Computed values

We ran r2SCAN+U on FeSc3O6 (space group Pna21) and found that its E<sub>form</sub> is -3.34 eV atom⁻¹. When a (110)-oriented V<sub>5</sub>Rh<sub>3</sub> surface (space group P-4m2) is calculated with r²SCAN, the E<sub>surf</sub> is 2.69 J m⁻². We ran r2SCAN+rVV10 on PtMoO5 (space group P-1) and found that its mean atomic volume is 11.4 Å^3/atom. We ran r2SCAN+rVV10 on BiB2Se6 (space group P-1) and found that its mean atomic volume is 26.5 Å^3/atom. We ran r2SCAN+rVV10 on a (0001)-oriented Bi<sub>2</sub>HgSe<sub>4</sub> surface (space group R-3m) and found that its E<sub>vac</sub> − E<sub>VBM</sub> is 5.94 eV. When NiTi<sub>3</sub>N<sub>4</sub> (space group P2<sub>1</sub>/m) is calculated with r²SCAN, the mean atomic volume is 10.4 Å^3/atom. When Mn3Pd4Te4 (space group P-43m) is calculated with r²SCAN, the B<sub>0</sub> is 84 GPa. We ran r2SCAN+U on Mg<sub>2</sub>AlCr<sub>2</sub>F<sub>15</sub> (space group P1) (remark: the magnetic order is undecided) and found that its magnetic moment per atom is 0.20 μ_B/atom. We ran r2SCAN+U on wurtzite MnO (space group P6<sub>3</sub>mc) and found that its maximum atomic magnetic moment μ<sub>max</sub> is 4.01 Bohr magnetons, its net magnetization is 0.00 T and its lowest energy among non-FM spin configurations, referenced to FM is -138.6 meV per magnetic atom. As measured, MnO (Fm-3m) has an ordered moment of 5 μB (for Mn, neutron diffraction). When Au<sub>2</sub>RuTe<sub>3</sub> (space group Pm) is calculated with r2SCAN+rVV10, the mean atomic volume is 23.7 Å^3/atom. We ran r²SCAN on Sr<sub>2</sub>Cu<sub>2</sub>IrO<sub>5</sub> (space group C2/c) (remark: the magnetic order is undecided) and found that its magnetic moment per atom is 0.10 μ_B/atom. When Cd<sub>2</sub>O(OH)F (space group C2/m) is calculated with r2SCAN+rVV10, the E<sub>form</sub> is -1.50 eV atom⁻¹. We ran r²SCAN on GdRuO4 (space group Pca21) and found that its maximum atomic magnetic moment μ<sub>max</sub> is 6.82 Bohr magnetons, its net magnetization is 0.00 T and its lowest energy among non-FM spin configurations, referenced to FM is -78 meV per magnetic atom. When Hf<sub>2</sub>Ag<sub>3</sub>B<sub>3</sub> (space group Imm2) is calculated with r²SCAN, the magnetic moment per atom is 0.00 μ_B/atom. We ran r²SCAN on Nd<sub>4</sub>Cu<sub>5</sub>O<sub>11</sub> (space group C2/m) and found that its B<sub>0</sub> is 154 GPa. We ran r²SCAN on Ag2Zn3SiAs4 (space group P-1) and found that its mean atomic volume is 20.6 Å^3/atom. When CaCo<sub>2</sub>AlSi<sub>2</sub> (space group Amm2) is calculated with r²SCAN, the crystallographic density D<sub>x</sub> is 4.49 g cm⁻³, the formation energy ΔE<sub>cp</sub> relative to the most competing phases is 72 meV atom⁻¹, the E<sub>coh</sub> is 4.55 eV atom⁻¹ and the density of states at the Fermi level is 0.32 per eV per atom. We ran r²SCAN on TcAu2Tl5 (space group P321) (no spin) and found that its crystallographic density D<sub>x</sub> is 11.82 g cm⁻³, its E<sub>coh</sub> is 2.90 eV atom⁻¹ and its density of states at the Fermi level is 0.541 per eV per atom. When Sc<sub>3</sub>HO<sub>2</sub>S<sub>2</sub> (space group P3m1) is calculated with r2SCAN+rVV10, the magnetic moment per atom is 0.00 μ_B/atom. We ran r2SCAN+rVV10 on Cr<sub>2</sub>MnAs<sub>2</sub> (space group C2/m) and found that its mean atomic volume is 16.1 Å^3/atom. When Cu<sub>3</sub>PdO<sub>4</sub> (space group Cmmm) is calculated with r2SCAN+U+rVV10, the modulus of elasticity in shear is 27 GPa and the E is 78 GPa. We ran PBEsol+DMFT at 600 K on Mg<sub>17</sub>Ni<sub>8</sub>Al<sub>8</sub>SiO<sub>17</sub> (space group P4/mmm) (double counting: following, bands: pbesol, kelvin: 600) and found that its smaller of the magnetic-ion shares of the valence and conduction band edge states in DMFT, taken as 0 when no gap exists or a wide band sets it is 0.00 %. We ran ab initio molecular dynamics (r2SCAN, at a learned potential's melting point) on SmPd2Al2 (space group P4/nmm) (temperature: melting, phases: both) and found that its volume of the solid at the calculated melting point from ab initio molecular dynamics is 19.82 Å^3/atom. We ran r²SCAN on ZnS (space group P6<sub>4</sub>22) and found that its mean atomic volume is 17.8 Å^3/atom. Experiment gives ZnS (P63mc) a volume of 19.81 Å³/atom (diffraction). When TlBaF<sub>5</sub> (space group C2/c) is calculated with G0W0@r2SCAN, before the exciton, the calculated G₀W₀ quasiparticle gap (excitonic effects neglected) is 6.09 eV. We ran r2SCAN+rVV10 on YCF7 (space group P21) and found that its crystallographic density D<sub>x</sub> is 3.30 g cm⁻³, its formation energy ΔE<sub>cp</sub> relative to the most competing phases is 48 meV atom⁻¹ and its E<sub>coh</sub> is 5.13 eV atom⁻¹. We ran r²SCAN on Fe3Co4Rh (space group P4/mbm) and found that its calculated band-gap energy is 0.00 eV. When FePdPt (space group P4mm) is calculated with r2SCAN with spin-orbit coupling in second variation, the orbital contribution μ<sub>L</sub> to the moment of the most magnetic atom in r²SCAN is 0.057 Bohr magnetons. When Cd<sub>6</sub>BeCoCr<sub>16</sub>S<sub>32</sub> (space group Pmm2) is calculated with r²SCAN, the crystallographic density D<sub>x</sub> is 4.11 g cm⁻³, the formation energy ΔE<sub>cp</sub> relative to the most competing phases is 8 meV atom⁻¹ and the E<sub>coh</sub> is 3.96 eV atom⁻¹. When Fe<sub>2</sub>O<sub>3</sub> (space group Cmc2<sub>1</sub>) is calculated with r2SCAN+U, the mean atomic volume is 15.9 Å^3/atom. In experiments on Fe2O3 (R-3c), the volume is 10.06 Å³/atom (diffraction). When YVO4 (space group P4/nbm) is calculated with r²SCAN, the B<sub>0</sub> is 153 GPa. In experiments on YVO4 (I41/amd), the bulk modulus is 138 GPa. We ran r²SCAN on ScAlSiO<sub>5</sub> (space group P-1) and found that its magnetic moment per atom is 0.00 μ_B/atom.